Calculated properties

wurtzite AlAs [P6_3mc] was studied in GW (G₀W₀@PBE), where its calculated smallest direct gap equals 2.438 eV. In the lab, AlAs (zincblende, F-43m) shows a smallest direct gap of 3.02 eV (300 K, earlier measurement quoted from literature). rhombohedral ordered In0.5Ga0.5Se [R3m] (biaxially strained by +1% in the (0001) plane) was studied in PBEsol+D3 (remark: doubtful: the gap is so narrow that the bands may be crossed or inverted), where its calculated smallest direct gap equals 0.112 eV. Within LDA (VWN), Sc2Ge2Te5 [P-3m1] (-1.6% biaxial strain in the (0001) plane) is found to have a calculated smallest direct gap of 0.809 eV. monoclinic ordered Sn0.5Si0.5O2 [P2_1] (-1.5% strain applied along the [001] axis) was studied in HSE06@PBE, where its calculated smallest direct gap equals 5.002 eV. Within optB88-vdW, monoclinic ordered In0.8Al0.2N [C2/m] is found to have a calculated smallest direct gap of 0.782 eV. CSi4 [C2] was studied in AM05, where its calculated smallest direct gap equals 0.405 eV. Within revPBE+D3(BJ), AlN (biaxially strained by +1.5% in the (0001) plane) is found to have a calculated smallest direct gap of 4.053 eV. In experiments on unstrained AlN (adamantine, P63mc), the band gap is 6.2 eV (300 K). Within mBJ, tetragonal YOCl [P4/nmm] (-1.5% biaxial strain in the (001) plane) is found to have a calculated smallest direct gap of 6.077 eV. trigonal YLuO3 [P-3m1] (biaxially strained by +1% in the (0001) plane) was studied in HSE06@PBE, where its calculated smallest direct gap equals 6.215 eV. Within DFT (PBE), tetragonal Pb3ZrTi2O9 [P4mm] (+3% strain applied along the [110] axis) is found to have a calculated smallest direct gap of 2.399 eV. trigonal LaLuO3 [P3m1] was studied in HSEsol, where its calculated smallest direct gap equals 5.804 eV. As measured, LaLuO3 (Pnma) has an optical gap of 5.6 eV (at an unstated temperature, on a single crystal). tetragonal ordered Sn0.1Si0.4Ge0.5 [I-4] (+1.6% uniaxial deformation along [001], cell otherwise fixed) was studied in HSE06@PBE, where its calculated smallest direct gap equals 1.635 eV. Cd2ZnSeTe2 [P3m1] (+1.5% biaxial strain in the (0001) plane) was studied in HSE06@PBE, where its calculated smallest direct gap equals 1.166 eV. Within DFT (PBEsol), NaAgGa2S4 [C2/m] (at 1 GPa) is found to have a calculated smallest direct gap of 1.072 eV. rhombohedral CaMgC2O6 [R-3] (in the CaCdC2O6 lattice) was studied in PBEsol+D3(BJ), where its calculated smallest direct gap equals 5.383 eV. Within GW (G₀W₀@PBE), wurtzite CdSe [P63mc] is found to have a calculated smallest direct gap of 1.217 eV. Experiment gives CdSe (P63mc) a band gap of 1.8 eV (295 K). Within PBE+D3, rhombohedral ordered In0.5Al0.5N [R3m] (-1.6% strain applied along the [0001] axis) is found to have a calculated smallest direct gap of 0.643 eV. In experiments on In0.5Al0.5N (alloy, wurtzite, P63mc), the optical gap is 2.56 eV (film, sputtered on sapphire, degenerate n-type 10^20-10^21 cm-3, Burstein-Moss shifted). alpha-quartz SiO2 was studied in MS2, where its calculated smallest direct gap equals 6.531 eV. In the lab, SiO2 (P42/mnm) shows an optical gap of 8.75 eV (single crystal, 290 K, optical absorption threshold). Within HSE06@PBE, trigonal CdZn5S4Se2 [P3m1] (+0.8% strain applied along the [1-100] axis) is found to have a calculated smallest direct gap of 2.244 eV. Within WC, 2H delafossite CuGaO2 (biaxially strained by -1% in the (11-20) plane) is found to have a calculated smallest direct gap of 1.942 eV. In the lab, unstrained CuGaO2 (Pna21) shows a band gap of 1.47 eV (powder, diffuse reflectance absorption edge). trigonal HfSiC2 [P3m1] was studied in r2SCAN meta-GGA, where its calculated smallest direct gap equals 1.528 eV. Within B3LYP, trigonal Cu2GaAlO4 [P-3m1] (+2% strain applied along the [0001] axis) is found to have a calculated smallest direct gap of 4.390 eV. tetragonal GeZrSi2O8 [I-4] was studied in HSE06@PBE, where its calculated smallest direct gap equals 3.905 eV. orthorhombic HfGeO4 [Cmmm] (biaxially strained by +1.5% in the (001) plane) was studied in HSE06@PBE, where its calculated smallest direct gap equals 3.493 eV.